Calculated properties

hexagonal-diamond Ge in P63/mmc
functional: DFT (LDA)
cell volume per atom: 21.8 A^3/atom
observed: Ge (Fd-3m): volume 22.63 Å³/atom (298 K, diffraction)

TaNbSb2O10 in Pm, No. 6
functional: vdW-DF-C09
reciprocal of the direction-averaged inverse hole effective mass: 2.505 m_e

CuInW2O8 in C2/c, -2.4% biaxial strain in the (100) plane
functional: PET-OMAD-S (machine-learned potential)
cell volume per atom: 11.3 A^3/atom
observed: unstrained CuInW2O8 (C2/c): volume 11.68 Å³/atom (diffraction)

Ag3CuAl8 in C222, No. 21, -1.6% biaxial strain parallel to (001)
functional: DFT-r2SCAN
remark: doubtful
density of electronic states g(E) within roughly 0.4 eV on either side of the Fermi level: 0.281 states/eV per atom
strain energy E_s: 4.884 meV/atom

SnGeSe2 in Pm, No. 6
functional: PET-OMat-S (machine-learned potential)
remark: without LO-TO splitting
maximum zone-center phonon frequency (no LO-TO splitting): 158 cm⁻¹

Pb2TiSnO6 in Pmm2, No. 25, ε_[100] = +1%, uniaxial
functional: DFT-r2SCAN
reciprocal of the direction-averaged inverse hole effective mass: 0.599 m_e
strain energy E_s: 0.781 meV/atom
uniaxial stress σ (positive in tension): 1.890 GPa

NbAsO5 in P4/nmm
functional: DFT-PBEsol
density: 4.527 g cm⁻³
average nearest-neighbour interatomic distance: 1.722 angstrom
a: 6.725 angstrom
unit-cell parameter c: 4.021 angstrom
mean As-site bond distance (CN = 4): 1.694 angstrom

Cd6SSe2Te3 in P3m1, No. 156
functional: Stillinger-Weber (force field)
lowest ω_opt(Γ) (< 0 if imaginary): 29.90 cm⁻¹

Ruddlesden-Popper Ba2SnO4 in I4/mmm, No. 139, -1.5% biaxial strain parallel to (110)
functional: BLYP
strain energy E_s: 4.929 meV/atom
mean in-plane normal stress in the tension-positive convention: -3.058 GPa

K2TaBiO6 in Amm2, No. 38
functional: DFT-PBEsol
remark: without LO-TO splitting
maximum zone-center phonon frequency (no LO-TO splitting): 700 cm⁻¹

Ge3Si3N8 in R3, on the lattice of Zr3Si3N8
functional: DFT-PBEsol
computed E_g: 0.50 eV

V2WTi2C5 in R-3m, No. 166
functional: MACE-MPA-0 (machine-learned potential)
elastic stiffness constant C44: 225.9 GPa
ν_H: 0.259
polycrystalline P-wave velocity: 8.678 km s⁻¹
polycrystalline shear wave velocity: 4.951 km s⁻¹
Debye temperature Θ_D from the average sound velocity: 769.0 K

Al3NbC4 in Cmmm, No. 65
functional: DFT-r2SCAN
density: 4.572 g cm⁻³
average nearest-neighbour interatomic distance: 2.145 angstrom
a: 6.063 angstrom
cell length b: 8.605 angstrom
unit-cell parameter c: 3.089 angstrom
mean Al-site bond distance (CN = 6): 2.154 angstrom

Zr2Rh in I4/mcm, -2.25% biaxial strain in the (001) plane, other dimensions held
functional: PET-OMat-S (machine-learned potential)
remark: without LO-TO splitting
maximum zone-center phonon frequency (no LO-TO splitting): 222 cm⁻¹

Ga2AlN3 in P3m1, No. 156, ε_[0001] = +2.4%, uniaxial
functional: DFT-PBEsol
lowest ω_opt(Γ) (< 0 if imaginary): 120.9 cm⁻¹
average high-frequency dielectric constant: 5.489
orientationally averaged refractive index in the long-wavelength limit: 2.343
birefringence (n_e − n_o): 0.030

gamma-Y2Si2O7 in P21/c
functional: DFT-PBE
Voigt–Reuss–Hill shear modulus: 62.64 GPa
aggregate Young's modulus Y (VRH): 162.2 GPa
relative energy vs. the P21/m polymorph: -7.48 meV/atom
ν_H: 0.295
polycrystalline P-wave velocity: 7.378 km s⁻¹
observed: shear modulus 61 GPa (γ, ceramic), Young's modulus 155 GPa (γ, ceramic), Poisson's ratio 0.27 (γ, ceramic)

InGa3O6 in Cm, No. 8
functional: PET-OMat-S (machine-learned potential)
cell volume per atom: 11.8 A^3/atom

Mg3Cu5 in C222, No. 21, ε_[001] = +1%, uniaxial
functional: EAM (force field)
strain energy E_s: 0.210 meV/atom
uniaxial stress σ (positive in tension): 0.388 GPa

BaSrNb2O6 in P4/mmm, +2% biaxial strain in the (100) plane
functional: DFT-PBE
cell volume per atom: 14.1 A^3/atom

RuV2NbO8 in Cm, No. 8, ε_[001] = +0.75%, uniaxial
functional: DFT-PBE
magnetization M: 0.09 Bohr magnetons per atom

Se5Te in C2, No. 5, +3% biaxial strain parallel to (010)
functional: DFT (LDA)
remark: doubtful: the gap is so narrow that the bands may be crossed or inverted
computed direct band gap: 0.127 eV

HfGeTi2O8 in Pmm2, No. 25, -3% (001) biaxial strain, out-of-plane dimension fixed
functional: rev-vdW-DF2
reciprocal of the direction-averaged inverse hole effective mass: 2.061 m_e

Ta2Nb3N5 in R-3m, No. 166
functional: DFT (LDA)
density of electronic states g(E) within roughly 0.2 eV on either side of the Fermi level: 0.462 states/eV per atom

ZrVN2 in P4/mmm, No. 123
functional: DFT (LDA)
remark: doubtful
formation energy: -1.63 eV/atom

GaSi11 in Cm, No. 8
functional: PET-MAD-S 1.6 (machine-learned potential)
cell volume per atom: 15.5 A^3/atom

CdZn2S3 in P3m1
functional: DFT-PBE
cell volume per atom: 22.1 A^3/atom

Ga3SeS2 in C2/m, No. 12, +0.8% biaxial strain parallel to (010)
functional: DFT (LDA)
reciprocal of the direction-averaged inverse hole effective mass: 0.302 m_e

Co3Ag3Sb2 in P4mm, No. 99
functional: PET-OMat-S (machine-learned potential)
lowest ω_opt(Γ) (< 0 if imaginary): 43.82 cm⁻¹

Sr2RuFeO6 in P4/mmm, No. 123, ε_[110] = +1.5%, uniaxial
functional: rSCAN
magnetization M: 0.70 Bohr magnetons per atom

GeSi3O8 in P312, No. 149
functional: PBE0@PBE
computed direct band gap: 7.471 eV

SrLaGaO4 in I4mm, No. 107, +1% biaxial strain parallel to (110)
functional: WC
average electron effective mass: 0.71 m_e

NaLiS2 in P63/mmc, No. 194, -1.5% biaxial strain parallel to (0001)
functional: DFT-PBEsol
average electron effective mass: 0.36 m_e